Computed values

Zn₃PbSSe₃ (Pmm2, no. 25), +0.5% [010] uniaxial strain by MN12-SX -> computed smallest direct gap 2.124 eV
dipotassium monoxide (K₂O) (P4₂/mnm, no. 136) by GW (G₀W₀@r²SCAN) -> computed smallest direct gap 1.919 eV
cotunnite hafnium(IV) oxide, +3% biaxial strain parallel to (001) by HSE -> computed smallest direct gap 5.042 eV; vs experiment: unstrained HfO2 (phase not stated): smallest direct gap = 5.9 eV
AsO (C2/c), at 3 GPa by HSE06+D3(BJ) -> computed smallest direct gap 2.343 eV
ZrHfMg₂N₄ (P2/m, no. 10), -2% biaxial strain parallel to (001) by GGA-PBEsol -> computed smallest direct gap 0.856 eV
C₁₀H₆F₆N₂O₂ (P1̄, no. 2) by DD-PBE0 -> computed smallest direct gap 5.748 eV
InHg₂CuS₄ (Cm, no. 8), -2.4% biaxial strain parallel to (100) by HSE -> computed smallest direct gap 0.643 eV
InAlLa₂O₆ (R3̄, no. 148) by GW (G₀W₀@PBE) -> computed smallest direct gap 6.095 eV, median energy of the optical transitions 10.17 eV
C₆H₁₈Br₂N₂Pd (C2/m, no. 12), constrained to the C₆H₁₈Cl₂N₂Pd lattice by HSE -> computed smallest direct gap 3.541 eV
antimonselite (diantimony triselenide), shear strain of +1.5% between the [001] and [010] directions by HSE06+D3 -> computed smallest direct gap 1.466 eV, hole mass (harmonic mean over directions) 0.661 m_e, energy relative to the unstrained cell 0.433 meV/atom, shear stress 0.353 GPa; vs experiment: unstrained Sb2Se3 (orthorhombic, Pnma): smallest direct gap = 1.17 eV (298 K)
Ti₂ZrBa₃O₉ (Amm2, no. 38), +0.5% biaxial strain parallel to (001) by GW (G₀W₀@r²SCAN) -> computed smallest direct gap 3.699 eV
NaBiTi2O6 (R3) by HSEsol -> computed smallest direct gap 3.993 eV; vs experiment: Bi0.5Na0.5TiO3 (rhombohedral perovskite, R3c): band gap = 3.3 eV
PbTiSn₂O₆ (P4mm, no. 99) by mBJ -> computed smallest direct gap 2.508 eV
CdMg7S6Se2 (P3m1) by HSEsol -> computed smallest direct gap 3.281 eV
trimagnesium diphosphide (Mg₃P₂) (C2/m, no. 12), -0.8% biaxial strain parallel to (001) by HSE -> computed smallest direct gap 2.610 eV, energy relative to the unstrained cell 1.080 meV/atom, mean in-plane stress, positive in tension -1.108 GPa; vs experiment: unstrained Mg3P2 (Ia-3): band gap = 1.6 eV (approximate value)
Rb2NaNF6 (Fm-3m) by HSE -> computed smallest direct gap 4.342 eV
SeO2Cl2 (Fdd2) by DFT-LDA -> computed smallest direct gap 2.295 eV
lithium thioantimonate(III) (Li₃SbS₃) (R3̄, no. 148), -1% biaxial strain parallel to (0001) by GGA-PBEsol -> computed smallest direct gap 2.069 eV
C₉H₇As₃ (P1̄, no. 2), at p = 4 GPa by TM -> computed smallest direct gap 0.537 eV
xenon(II) fluoride (XeF₂) (I4/mmm, no. 139), -0.75% [001] uniaxial strain by HSE06+D3 -> computed smallest direct gap 4.838 eV, hole mass (harmonic mean over directions) 1.773 m_e
W₂Mo₂S₇Te (P3m1, no. 156), +1.6% [112̄0] uniaxial strain by r²SCAN+D3(BJ) -> computed smallest direct gap 0.994 eV
Al₂In₃P₃As₂ (Cm, no. 8) by WC -> computed smallest direct gap 0.866 eV
stibnite-type bismuth sulphide by r²SCAN+D3(BJ) -> computed smallest direct gap 1.680 eV; vs experiment: Bi2S3 (Pnma): smallest direct gap = 1.7 eV (electrodeposited film)
NaHCl₂ (Pnnm, no. 58) by DD-PBE0 -> computed smallest direct gap 8.826 eV